crystal  space group  case  observed  functional  remark  result
triclinic Ag₂VAsO₆  #2  -  -  r²SCAN  without LO-TO splitting  maximum zone-center phonon frequency (no LO-TO splitting) 951 cm^-1
orthorhombic Al₄GeSiO₁₀  #38  -  -  r²SCAN  -  mean atomic volume 9.5 Å³/atom
tetragonal CaTiN₂  #122  on the lattice of CaSnN2  -  r²SCAN  -  mean NN distance 2.112 angstrom; avg. NN distance at the Ti site (4 neighbors) 1.965 angstrom
In4GaAsSb4  R3m  -  -  optB88-vdW  doubtful: it includes the strain energy of another functional's geometry  formation energy per atom -0.11 eV per atom
tetragonal GaP  #136  -  GaP (F-43m): volume 20.24 Å³/atom (diffraction)  PET-OMAD-S (machine-learned potential)  -  mean atomic volume 21.2 Å³/atom
rhombohedral CaLaNO  #160  on the lattice of SrLaNO  -  HSE06+BSE  doubtful  binding energy of the first direct exciton 0.345 eV; E_X (lowest bright state) 2.752 eV; n at 589 nm including e–h interaction 2.537
hexagonal Sc₄InGaN₂  #187  -  -  PET-OMat-S (machine-learned potential)  -  formation energy per atom -1.22 eV per atom
tetragonal La₃AuN₃  #123  -  -  HSEsol  -  calculated E_g 0.00 eV
cubic ZnNiH₃  #221  -  -  LDA  -  mean atomic volume 6.8 Å³/atom
monoclinic La₃Y₃Bi₃Te₂Se  #8  -  -  r²SCAN  -  density ρ 7.112 g/cc; mean NN distance 3.089 angstrom; lattice constant a 7.804 angstrom; unit cell dimension b 13.47 angstrom; c 7.753 angstrom; angle between the a and c axes of the conventional cell 109.6 deg
Mg6AgGa2  P-62m  -  -  TPSS  -  density of electronic states g(E) within roughly 0.2 eV on either side of the Fermi level 0.360 states/eV per atom
InGaAl2Sb4  P-4m2  -  -  r²SCANh  -  calculated E_g 1.26 eV
cubic NaCaBi  #216  -  -  GGA-PBEsol  -  hole effective mass m_h* harmonically averaged over directions 1.591 m_0; modulus of rigidity (Hill average) 15.50 GPa; E_VRH 38.81 GPa; elastic constant C11 46.82 GPa; elastic constant C12 15.72 GPa
trigonal InAl₂PN₂  #156  -  -  r²SCAN  -  density ρ 4.180 g/cc; mean NN distance 1.982 angstrom; lattice constant a 3.486 angstrom; c 8.597 angstrom; avg. NN distance at the N site (4 neighbors) 2.059 angstrom
In3Ga3SeS2Te3  P1  -  -  MACE-MPA-0+D3(BJ) (machine-learned potential)  -  mean atomic volume 27.3 Å³/atom
monoclinic AlB₃PAs₃  #6  -  -  LDA  -  density of electronic states g(E) within roughly 0.2 eV on either side of the Fermi level 0.027 states/eV per atom
orthorhombic MnAu₅  #65  -  -  GGA-PBEsol  -  magnetic moment per atom 0.72 μ_B/atom
1T-NbTe₂  #164  at 0.5 GPa  -  r²SCAN+D3(BJ)  -  density of electronic states g(E) within roughly 0.2 eV on either side of the Fermi level 0.623 states/eV per atom; mean magnitude of the group velocity on the Fermi surface 4.608 10⁵ m/s
SrMnCoAs2  F222  -  -  LDA  -  magnetic moment per atom 0.00 μ_B/atom
cubic NaCuS  #216  -  -  PBEsol+D3(BJ)  -  softest optical mode frequency at q = 0 (negative if unstable) 118.7 cm^-1
rhombohedral Ga₅PAs₃Sb  #160  +2.25% uniaxial strain along [11-20]  -  r²SCAN  -  strain energy per atom 4.072 meV/atom; uniaxial stress (tension positive) 2.426 GPa
NaMoTl2F6  Fm-3m  -  -  optB86b-vdW  -  magnetic moment per atom 0.30 μ_B/atom
orthorhombic Sr₃BrCl₅  #38  -  -  PET-OMat-S (machine-learned potential)  -  formation energy per atom -2.57 eV per atom
tetragonal HfTiNi₂Ge₄  #99  at 10 GPa  -  GGA-PBEsol  -  softest optical mode frequency at q = 0 (negative if unstable) 106.2 cm^-1
YNiB2  Amm2  +1.5% uniaxial strain along [100]  -  r²SCAN  without LO-TO splitting  maximum zone-center phonon frequency (no LO-TO splitting) 1020 cm^-1
rock-salt ZrO  -  -  -  HISS+SOC  -  calculated E_g 0.00 eV
WZ InP  -  -1.6% biaxial strain in the (11-20) plane  unstrained InP (F-43m): volume 25.27 Å³/atom (diffraction)  WC  -  mean atomic volume 24.8 Å³/atom
tetragonal Mn₂Sn  #139  -  Mn2Sn (P63/mmc): volume 15.48 Å³/atom (diffraction)  HISS  doubtful  mean atomic volume 19.2 Å³/atom
orthorhombic Na₂H₂I₃Br  #42  -  -  rSCAN  doubtful: it includes the strain energy of another functional's geometry  formation energy per atom -0.87 eV per atom
triclinic SbI₃Br₂Cl₆  #2  at 4.5 GPa  -  HSE06+D3(BJ)  -  calculated E_g 1.96 eV
monoclinic MgZn₇S₄O₄  #8  -  -  PBEsol+D3(BJ)  doubtful: it includes the strain energy of another functional's geometry  formation energy per atom -1.22 eV per atom
MgFePt2  P4/mmm  -  -  PBEsol+DMFT  -  calculated E_g 0.00 eV